First-principles data

orthorhombic Sn2SeS (Pmn2_1)
functional: r2SCAN+rVV10
average volume per atom: 25.9 Å³ per atom

tetragonal LaZn2In2 (I4/mmm)
functional: DFT (r2SCAN)
average volume per atom: 22.6 Å³ per atom

hexagonal K6CoSe4 (P6_3mc)
functional: r2SCAN+rVV10
average volume per atom: 31.4 Å³ per atom

monoclinic ZnBe(SeCN)4 (P2_1)
functional: DFT (r2SCAN)
average volume per atom: 23.2 Å³ per atom

monoclinic Li4Ge2I7Br (Pm), spin-restricted
functional: DFT (r2SCAN)
average volume per atom: 31.4 Å³ per atom

monoclinic Hg3BrF5 (Cm)
functional: r2SCAN+D4
average volume per atom: 16.9 Å³ per atom

tetragonal Ca4SbAsO (I4mm)
functional: DFT (r2SCAN)
average volume per atom: 24.3 Å³ per atom

Rb2AgAs (Cmcm)
functional: r2SCAN+rVV10
average volume per atom: 32.1 Å³ per atom

rhombohedral Na2TiTeO6 (R3)
functional: hybrid DFT (HSE06)
average volume per atom: 12.4 Å³ per atom

orthorhombic CaGa (Cmcm)
functional: DFT (r2SCAN)
average volume per atom: 25.7 Å³ per atom

triclinic RbNbBrCl5 (P1)
functional: r2SCAN+rVV10
average volume per atom: 27.7 Å³ per atom

tetragonal SrCuSbF (P4/nmm)
functional: r2SCAN+rVV10
average volume per atom: 20.3 Å³ per atom

trigonal Pb2(BO3)I (P321)
functional: DFT (r2SCAN)
average volume per atom: 22.8 Å³ per atom

cubic NiBe (Pm-3m)
functional: DFT (r2SCAN)
average volume per atom: 8.7 Å³ per atom

I-Cu2WS4 (I-42m)
functional: DFT (r2SCAN)
average volume per atom: 22.3 Å³ per atom

LiBiSb2 (P4/mmm)
functional: r2SCAN+rVV10
average volume per atom: 26.4 Å³ per atom

NaLiZnSe2 (P3m1)
functional: hybrid DFT (HSE06)
average volume per atom: 21.2 Å³ per atom

monoclinic Mn7NiSi12P (Cc)
functional: DFT (r2SCAN)
average volume per atom: 11.8 Å³ per atom

orthorhombic AcScSe2S (Cmcm)
functional: DFT (r2SCAN)
average volume per atom: 25.6 Å³ per atom

CdCN2 (R-3m)
functional: r2SCAN+D4
average volume per atom: 13.0 Å³ per atom
measured: volume 13.10 Å³/atom (diffraction)

monoclinic BaBeAlI7 (P2_1)
functional: r2SCAN+rVV10
average volume per atom: 43.3 Å³ per atom

monoclinic LiZnAlO3 (C2/m)
functional: hybrid DFT (HSE06)
average volume per atom: 8.6 Å³ per atom

tetragonal YTl6H (P4/nmm)
functional: r2SCAN+rVV10
average volume per atom: 25.4 Å³ per atom

tetragonal Ca3Cu2(CN2)N2 (P-4m2)
functional: DFT (r2SCAN)
average volume per atom: 14.6 Å³ per atom

orthorhombic Li2SiB2O6 (Fdd2)
functional: DFT (r2SCAN)
average volume per atom: 8.6 Å³ per atom

Ca2Tl3In (P-3m1)
functional: DFT (r2SCAN)
average volume per atom: 27.8 Å³ per atom

PtSiS (R3)
functional: DFT (r2SCAN)
average volume per atom: 16.3 Å³ per atom

orthorhombic LiSc2NiC4 (Immm)
functional: DFT (r2SCAN)
average volume per atom: 10.6 Å³ per atom

rhombohedral Ti2B2C (R-3m)
functional: DFT (r2SCAN)
average volume per atom: 9.2 Å³ per atom

tetragonal CaMgGa3 (I-4m2)
functional: DFT (r2SCAN)
average volume per atom: 20.6 Å³ per atom

orthorhombic ScIn2Sn2 (Cmmm)
functional: DFT (PBE)
average volume per atom: 25.4 Å³ per atom

rock-salt SrS (Fm-3m)
functional: DFT (r2SCAN)
average volume per atom: 27.6 Å³ per atom
measured: volume 27.14 Å³/atom (diffraction)